{"compound": "ordered Na₀.₅Li₀.₅Ta₀.₅Nb₀.₅O₃", "space_group": "R3", "method": "SevenNet-l3i5+D3(BJ) (machine-learned potential)", "volume [Å³/atom]": 12.0}
{"compound": "cubic barium stannate", "system": "biaxially strained by +1.5% in the (111) plane", "method": "PET-MAD-S 1.6 (machine-learned potential)", "volume [Å³/atom]": 14.4, "lab value": "unstrained BaSnO3 (Pm-3m): volume 13.87 Å³/atom (diffraction)"}
{"compound": "cubic SrZrO3", "space_group": "Pm-3m", "method": "rSCAN", "volume [Å³/atom]": 14.2, "lab value": "SrZrO3 (Pnma): volume 13.79 Å³/atom (diffraction)"}
{"compound": "Ru₂Ni₂CuAl₅", "space_group": "P2/m", "method": "PET-OMat-S (machine-learned potential)", "volume [Å³/atom]": 12.9}
{"compound": "IrPdSi₂", "space_group": "Pmn2₁", "system": "biaxially strained by -3% in the (001) plane", "method": "PET-MAD-S 1.6 (machine-learned potential)", "volume [Å³/atom]": 13.9}
{"compound": "Ga₅AlAs₆", "space_group": "P3m1", "method": "DFT (PBE)", "volume [Å³/atom]": 23.9}
{"compound": "β-Ge3N4", "space_group": "P63/m", "method": "PBE+D3", "volume [Å³/atom]": 12.7}
{"compound": "silver chromium disulfide (AgCrS₂)", "space_group": "R3m", "system": "biaxially strained by +1% in the (0001) plane", "method": "DFT (PBEsol)", "volume [Å³/atom]": 17.6, "lab value": "unstrained AgCrS2 (R3m): volume 18.11 Å³/atom (diffraction)"}